Q: What does GFN1-xTB (tight binding) give for WMo3S4Se4 in P3m1 (-1% biaxial strain in the (0001) plane) (remark: doubtful: it relaxed to a cell whose proportions differ from the given one's by over 8%)?
A: The m_e* is 0.90 m_e.

Q: What does DFT (r2SCAN) give for fluorite CdF₂?
A: The volume per atom is 13 Å³ per atom.
As measured, CdF2 (Fm-3m) has a volume of 13.03 Å³/atom (diffraction).

Q: What does DFT-PBEsol give for YNbO4 in I-4m2 (+2% uniaxial strain along [110])?
A: The lattice constant a is 4.009 Å, the c-axis length is 10.88 Å, the ρ_calc is 4.669 g/cm³, the mean NN distance is 2.009 Å, the minimum first-shell distance around Y is 2.146 Å and the longest Y bond length in the first coordination shell is 2.146 Å.
Experiment gives unstrained YNbO4 (C2/c) a density of 5.52 g/cm³.

Q: What does DFT (r2SCAN) give for ScAg2CoF7 in Imma?
A: The largest on-site spin moment is 2.760 μ_B.

Task: estimate the MACE-MPA-0 (machine-learned potential) result for monoclinic Ti₂MoHfO₈ in C2/m.
Answer: Voigt–Reuss–Hill shear modulus 85.14 GPa, aggregate Young's modulus Y (VRH) 224.9 GPa, ν_VRH 0.321, v_L (polycrystal) 7.377 km/s, aggregate shear-wave velocity V_S 3.788 km/s and Θ_D (elastic) 557.7 K

Task: estimate the GFN1-xTB (tight binding) result for fluorite-type CoSi₂ in Fm-3m.
Answer: bulk elastic modulus 174 GPa
Measurements on CoSi2 (Fm-3m) find a bulk modulus of 158 GPa (298 K, 660 A film on Si(100), from fitted C11 and C12, Brillouin scattering).

Q: What does DFT-PBEsol give for cubic PtMo₆Si in Pm-3?
A: The volume per atom is 15 Å³ per atom.

Task: estimate the DFT (r2SCAN) result for Zn2GaSi in Fm-3m (at 12 GPa) (remark: doubtful: the k-mesh, or the interpolation on it, may be too coarse).
Answer: DOS within ~0.2 eV of E_F 0.402 states/eV per atom and mean magnitude of the group velocity on the Fermi surface 11.89 10⁵ m/s

Q: What does DFT (r2SCAN) give for trigonal Al₂Ga₄P₃As₃ in P3m1 (+1% [11-20] uniaxial strain)?
A: The m_e* is 0.15 m_e.

Task: estimate the PET-OMat-S (machine-learned potential) result for monoclinic NiPtGeSi in Pm.
Answer: bulk elastic modulus 147 GPa

Q: What does DFT-PBE give for orthorhombic Al₂GaPAs₂ in Imm2?
A: The calculated E_gap is 1.5 eV.

Task: estimate the DFT-PBE result for orthorhombic MgGeN₂ in Pna2₁ (+3% [010] uniaxial strain).
Answer: calculated E_gap 2.7 eV
Experimentally, MgGeN2 (Pna21) has a band gap of 4.28 eV (film, optical transmittance).

Task: estimate the vdW-DF-cx result for theta-Ni₂Si (under 10 GPa).
Answer: DOS within ~0.2 eV of E_F 0.550 states/eV per atom

Task: estimate the vdW-DF-cx result for rock-salt NaF (-1% [110] uniaxial strain).
Answer: calculated E_gap 6.3 eV
Experimentally, unstrained NaF (NaCl structure, Fm-3m) has a band gap of 11.6 eV.

Task: estimate the MACE-MPA-0 (machine-learned potential) result for tetragonal NbPbBa₂O₆ in P4/mmm.
Answer: E_f -2.5 eV/atom

Q: What does DFT-PBEsol give for rhombohedral SnPb₆S₇ in R-3 (-1% [11-20] uniaxial strain)?
A: The strain energy is 0.245 meV/atom and the applied uniaxial stress (σ > 0 for tension) is -0.414 GPa.

Task: estimate the WC+SOC result for tetragonal ordered Ta₀.₅Nb₀.₅C in P4/mmm.
Answer: DOS within ~0.2 eV of E_F 0.329 states/eV per atom and mean magnitude of the group velocity on the Fermi surface 8.558 10⁵ m/s

Task: estimate the r²SCAN+D3(BJ) result for trigonal Ga₂In₂SSe₃ in P3m1.
Answer: hole conductivity effective mass (directional harmonic mean) 0.370 m_e

Task: estimate the revPBE result for orthorhombic ordered Ge₀.₅Si₀.₅O₂ in Cmmm.
Answer: calculated direct gap E_g,dir 2.509 eV

Q: What does DFT-PBE give for Cs2NaF3 in P-3m1?
A: The calculated direct gap E_g,dir is 5.746 eV.

Task: estimate the PBE+D3(BJ) result for AlAsO4 in P3221 (on the lattice of AlPO4).
Answer: m_e* 0.51 m_e

Q: What does mBJ give for YScAl2O6 in Imm2?
A: The calculated direct gap E_g,dir is 5.018 eV.

Q: What does DFT (LDA) give for trigonal TiZrHfN₃ in P3m1?
A: The DOS within ~0.4 eV of E_F is 0.334 states/eV per atom.

Q: What does DFT (LDA) give for hexagonal MoSeTe in P6₃mc (under 8 GPa)?
A: The calculated direct gap E_g,dir is 1.119 eV.

Task: estimate the DFT-PBE result for NdV4FeTl7 in Imm2.
Answer: volume per atom 22 Å³ per atom

Task: estimate the BLYP result for monoclinic Zn₄SSe₂Te in Cm.
Answer: m_e* 0.08 m_e

Task: estimate the DFT-PBE result for orthorhombic NiPt₂Ge₂ in Amm2 (under uniaxial strain of +1% in the [100] direction, other dimensions fixed).
Answer: calculated E_gap 0.0 eV

Task: estimate the RPBE+SOC result for tetragonal PbPt₆Sb in P4/mmm (remark: doubtful).
Answer: DOS within ~0.2 eV of E_F 0.543 states/eV per atom

Task: estimate the vdW-DF-cx result for ZnSiPAs in R3m (-2% biaxial strain in the (0001) plane).
Answer: DOS at E_F 0.306 states/eV per atom, mean magnitude of the group velocity on the Fermi surface 4.609 10⁵ m/s, strain energy 7.382 meV/atom and direction-averaged in-plane stress σ_ip (positive for tension) -2.956 GPa

Q: What does MACE-MPA-0 (machine-learned potential) give for Li16Ta2N8O in R-3 (-0.75% biaxial strain in the (0001) plane)?
A: The volume per atom is 10 Å³ per atom.

Q: What does DFT-PBE give for PbZrS3 in Pnma (-3.6% biaxial strain in the (010) plane, other dimensions held)?
A: The hole conductivity effective mass (directional harmonic mean) is 0.752 m_e, the strain energy is 13.94 meV/atom and the direction-averaged in-plane stress σ_ip (positive for tension) is -2.714 GPa.

Task: estimate the PET-MAD-S 1.6+D3(BJ) (machine-learned potential) result for a free-standing 2D crystal of ZrSe₂ (ΔL/L_0 = +6% along the in-plane direction orthogonal to a shortest lattice vector, other dimensions clamped) (remark: without LO-TO splitting).
Answer: highest phonon wavenumber at q = 0 (without LO–TO splitting) 240 cm^-1